First-principles data

formula	space group	case	functional	result	lab value
orthorhombic CuMgAlS3	No. 20	-	hybrid DFT (HSE06)	net magnetic moment μ 0.00 μB per atom	-
tetragonal Ba2Sr3O(O2)4	No. 139	(001) slab	DFT (r2SCAN)	surface energy σ 0.32 J/m2	-
tetragonal CsY18N18	No. 123	-	r2SCAN+rVV10	mean surface energy of the equilibrium morphology 0.45 J/m2; relative area of the most exposed facet family in the Wulff construction 74 %; Wulff shape flatness 5.85; elongation of the Wulff shape 1; sphericity (Wulff construction) 0.56; formation energy at a particle size of 5 nm -1.791 eV atom⁻¹	-
triclinic GdFe15InSi15O48	No. 1	-	r2SCAN+U	largest atomic magnetic moment 6.85 μ_B; saturation magnetisation μ_0M_s 0.35 T; E(lowest non-FM order) − E(FM) -4 meV per magnetic atom	-
monoclinic La2MgHfO6	No. 14	-	DFT (r2SCAN)	mass density 7.28 g/cm³; energy above the lowest-energy combination of other phases -3 meV atom⁻¹; atomisation energy per atom 6.93 eV atom⁻¹	-
rhombohedral Ba6WO6F6	No. 148	-	r2SCAN+rVV10	incompressibility 78 GPa	-
hexagonal RbV3W6Si18N36	No. 187	-	DFT (r2SCAN)	mass density 4.79 g/cm³; energy above the lowest-energy combination of other phases 19 meV atom⁻¹; atomisation energy per atom 6.12 eV atom⁻¹; D(E_F) 0.11 per eV per atom	-
orthorhombic Cu2As2TeSe	No. 31	-	DFT (r2SCAN)	cell volume per atom 23.0 Å3/atom	-
Cu8HfTa7O24	P2	-	DFT (r2SCAN)	incompressibility 64 GPa	-
monoclinic K2W7S16	No. 7	-	r2SCAN+rVV10	incompressibility 27 GPa	-
orthorhombic Sr2VO4I	No. 57	-	DFT (r2SCAN)	incompressibility 60 GPa	-
orthorhombic DyCoSn	No. 62	-	DFT (r2SCAN)	cell volume per atom 20.9 Å3/atom	volume = 20.26 Å³/atom (diffraction)
monoclinic Li24V8O31(O2)	No. 8	-	derived from HSE06, and from the study of self-trapping (r2SCAN, with the carrier's self-interaction removed), with any spin-orbit correction	calculated conduction band minimum relative to the small hole polaron level, with any spin-orbit correction to E_g 2.23 eV	-
CsAgSiTe3	Cmcm	-	G0W0 with spin-orbit coupling	calculated band gap 2.08 eV	-
monoclinic Sb2As2OSe2S3	No. 4	-	r2SCAN+D4	mass density 4.46 g/cm³; energy above the lowest-energy combination of other phases 36 meV atom⁻¹	-
monoclinic HfTi5N5	No. 12	-	DFT (r2SCAN)	modulus of elasticity in shear 142 GPa; E-modulus 358 GPa	-